ZrSe₂ [P4₂/nmc] was studied in PW91, where its V/N equals 24.2 Å3/atom.
In₅ScN₆ [P31m] was studied in PET-OMat-S (machine-learned potential), where its V/N equals 15.8 Å3/atom.
rhombohedral YOF ((0001) in-plane biaxial strain of -2.4%) was studied in PET-MAD-S 1.6 (machine-learned potential), where its V/N equals 12.9 Å3/atom. Experiment gives unstrained YOF (R-3m) a volume of 13.10 Å³/atom (diffraction).
Within r²SCAN, B₃Sb₂As [Imm2] is found to have a V/N of 16.6 Å3/atom.
Ga₂AsSb [Pmm2] ((100) in-plane biaxial strain of -1.2%) was studied in MACE-MPA-0 (machine-learned potential), where its V/N equals 26.2 Å3/atom.
ZnSnO₃ [R32] ((0001) in-plane biaxial strain of -1.2%) was studied in rigid-ion Morse (force field), where its V/N equals 11.0 Å3/atom.
InSc₂AlN₄ [I-4m2] was studied in GGA-PBE, where its V/N equals 11.2 Å3/atom.
Within r²SCAN, InGa2BN4 [P3m1] is found to have a V/N of 11.0 Å3/atom.
K₄ZnBiAs [R3m] ((10-10) in-plane biaxial strain of -0.5%) was studied in r²SCAN, where its V/N equals 40.3 Å3/atom.
Within GGA-PBEsol, HfZrTi₂Se₈ [P422] is found to have a V/N of 22.1 Å3/atom.
Within RPBE, GeSn₅ [P3m1] is found to have a V/N of 36.2 Å3/atom.
Within PET-OMAD-S (machine-learned potential), W₂MoO₉ [Cmmm] is found to have a V/N of 15.0 Å3/atom.
orthorhombic ZnSiN₂ [Pna2₁] (+1% [100] uniaxial strain) was studied in r²SCAN, where its V/N equals 10.3 Å3/atom.
CsPbI₃ [Pm-3m] was studied in r2SCAN+D3(BJ), where its V/N equals 49.7 Å3/atom. When CsPbI3 (Pnma) is measured, the volume is 44.39 Å³/atom (293 K, diffraction).
Within GGA-PBEsol, Na₃AuO₃ [P4₂/mnm] is found to have a V/N of 14.3 Å3/atom.
Sn₃Si₅ [P-43m] was studied in LDA, where its V/N equals 24.1 Å3/atom.